DFT results

K2WCl6 [Fm-3m] (-1% biaxial strain in the (001) plane) was studied in r2SCAN, where its density of states within about 0.2 eV of the Fermi level equals 1.137 states/eV per atom, its energy relative to the unstrained cell equals 0.556 meV/atom and its mean in-plane stress, positive in tension equals -0.272 GPa. Within AM05, InSc₂N₃ [I4/mmm, tetragonal] (remark: doubtful: it includes the strain energy of another functional's geometry) is found to have a formation energy of -1.2 eV/atom. monoclinic HfO₂ [P2₁/c, monoclinic] (under biaxial strain of -1.5% in the (001) plane) was studied in PBEsol, where its calculated smallest direct gap equals 4.067 eV. Measurements on unstrained HfO2 (monoclinic, P21/c) find a smallest direct gap of 5.61 eV (powder, 300 K, diffuse reflectance). Ni₂YSi₂ [I4/mmm, tetragonal] (under uniaxial strain of +1% in the [001] direction) was studied in PET-OMat-S (machine-learned potential), where its energy relative to the unstrained cell equals 0.616 meV/atom and its uniaxial stress, positive in tension equals 1.352 GPa. Within LDA, CoGa3 [P42/mnm] (-0.5% uniaxial strain along [001]) (remark: doubtful: the average over energy may be far from the value at the Fermi level itself, and can even change the other way) is found to have a density of states within about 0.4 eV of the Fermi level of 0.339 states/eV per atom. Within PBE+D3(BJ), TaAsCl [R3m] is found to have a density of states within about 0.2 eV of the Fermi level of 0.456 states/eV per atom. Within r2SCAN, Ni₂YB₂C [I4/mmm, tetragonal] is found to have a density of states within about 0.2 eV of the Fermi level of 0.465 states/eV per atom. Within PBE, MgInAlO4 [R3m] (at 4.5 GPa) is found to have a lattice constant a of 3.286 Å, a lattice constant c of 25.17 Å, a density of 4.869 g/cm³, a mean distance to the nearest neighbour of 1.943 Å, a shortest distance from Al to its first shell of neighbours of 1.857 Å and a longest distance from Al to its first shell of neighbours of 1.898 Å.